Calculated properties

* TiAl2 (Fm-3m): r2SCAN average volume per atom 19.8 Å³ per atom; vs experimental value: TiAl2 (Cmmm): volume = 16.09 Å³/atom (diffraction)